| formula | symmetry | theory | mean atomic volume [Å³ per atom] | lab value |
|---|---|---|---|---|
| CuTlTe2 | Fdd2 | GGA-PBEsol | 30.7 | - |
| RhRuCaAs2 | I-4m2, #119 | GGA-PBEsol | 17.7 | - |
| SnAg6Ca3Si5 | Fmm2, #42 | r²SCAN | 20.0 | - |
| CuAlSe2 | R3m | MACE-MPA-0 (machine-learned potential) | 22.4 | CuAlSe2 (I-42d): volume 21.54 Å³/atom (diffraction) |